Simulation summary

With GGA-PBEsol, we obtain for cubic KNa2Sb (space group #225) an average volume per atom of 28.2 Å³ per atom.
With MACE-MPA-0 (machine-learned potential), we obtain for Na2SrPbCl6 (space group R3) an average volume per atom of 29.9 Å³ per atom.
With r²SCAN, we obtain for orthorhombic Sr2OI2 (space group #72) (-1% (100) biaxial strain) an average volume per atom of 32.1 Å³ per atom. Experiment gives unstrained Sr2OI2 (Ibam) a volume of 31.09 Å³/atom (173 K, diffraction).
With SOGGA, we obtain for orthorhombic AuAs (space group #63) an average volume per atom of 20.8 Å³ per atom.
Calculations on cubic AuSnSb (space group #216) with GGA-PBEsol yield an average volume per atom of 25.4 Å³ per atom.
With HSE, we obtain for NiAl4Sn (space group P4/mmm) an average volume per atom of 18.4 Å³ per atom.
With GGA-PBEsol, we obtain for α-cristobalite SiO2 (space group P41212) (+1% biaxial strain in the (110) plane) an average volume per atom of 15.1 Å³ per atom. Experimentally, unstrained SiO2 (P41212) has a volume of 14.27 Å³/atom (diffraction).
Calculations on monoclinic Ta2AgPdAl2 (space group #12) with SevenNet-l3i5 (machine-learned potential) yield an average volume per atom of 16.4 Å³ per atom.
With HSE, we obtain for orthorhombic Cs2SiP2 (space group #72) an average volume per atom of 33.6 Å³ per atom. In experiments on Cs2SiP2 (Ibam), the volume is 32.66 Å³/atom (diffraction).
Calculations on tetragonal ZnPt5P (space group #123) with r²SCAN+SOC yield an average volume per atom of 15.0 Å³ per atom.
Calculations on monoclinic ordered Mg0.75Zn0.25O (space group #12) (-0.8% (010) biaxial strain) with r²SCAN yield an average volume per atom of 9.3 Å³ per atom.
Calculations on tetragonal MgLa2Al7 (space group #115) with r²SCAN+D3(BJ)-ATM yield an average volume per atom of 21.5 Å³ per atom.
With r²SCAN+SOC, we obtain for trigonal ordered Nb0.5Ta0.5SiC2 (space group #156) (-2.4% strain applied along the [11-20] axis) an average volume per atom of 12.1 Å³ per atom.
With PET-OMAD-S (machine-learned potential), we obtain for CuAgZn2 (space group Fm-3m) an average volume per atom of 13.8 Å³ per atom.
Calculations on tetragonal CaCuGa6 (space group #123) with GGA-PBEsol yield an average volume per atom of 18.1 Å³ per atom.
With HISS, we obtain for Cr3Si-type Mo3Pt an average volume per atom of 15.1 Å³ per atom. In the lab, it shows a volume of 15.50 Å³/atom (diffraction).
With MACE-MPA-0 (machine-learned potential), we obtain for trigonal ordered Hg0.25Zn0.75S0.25Se0.75 (space group #156) an average volume per atom of 24.4 Å³ per atom.
With PET-OMat-S (machine-learned potential), we obtain for rhombohedral NaSrSeCl (space group #160) an average volume per atom of 29.1 Å³ per atom.
With MACE-MPA-0 (machine-learned potential), we obtain for Zn4S2SeTe (space group I-42m) an average volume per atom of 23.4 Å³ per atom.
Calculations on cubic HfFe4Au (space group #216) with r²SCAN+rVV10 yield an average volume per atom of 13.8 Å³ per atom.
Calculations on monoclinic Pb2BiSbSe5 (space group #8) with r²SCAN yield an average volume per atom of 31.1 Å³ per atom.
Calculations on GeSi3 (space group Cmcm) (-2.25% biaxial strain in the (001) plane) with DFT-LDA yield an average volume per atom of 19.7 Å³ per atom.
Calculations on PtPb (space group P63/mmc) with r²SCAN+SOC yield an average volume per atom of 22.1 Å³ per atom. Experiment gives it a volume of 21.49 Å³/atom (diffraction).
Calculations on trigonal H2Sb2ZrO6 (space group #164) with HSE06+D3 yield an average volume per atom of 16.0 Å³ per atom.
With rVV10, we obtain for 1T-VS2 an average volume per atom of 17.7 Å³ per atom.
With GGA-PBEsol, we obtain for tetragonal Y3Ru2Zn (space group #123) an average volume per atom of 20.0 Å³ per atom.
Calculations on hexagonal ordered CaCuP0.5As0.5 (space group #187) with r²SCAN yield an average volume per atom of 19.1 Å³ per atom.
With HSE, we obtain for orthorhombic Hf2WAu (space group #65) an average volume per atom of 19.0 Å³ per atom.
With LAK, we obtain for tetragonal Ti2InSb3 (space group #115) an average volume per atom of 22.8 Å³ per atom.
Calculations on rhombohedral InSCl (space group #160) with vdW-DF3-opt1 yield an average volume per atom of 27.0 Å³ per atom.
With PET-OMat-S (machine-learned potential), we obtain for trigonal C3Ge2Si (space group #156) an average volume per atom of 11.6 Å³ per atom.
Calculations on trigonal Cs4Sn3PbSb4 (space group #156) with SevenNet-0 (machine-learned potential) yield an average volume per atom of 43.5 Å³ per atom.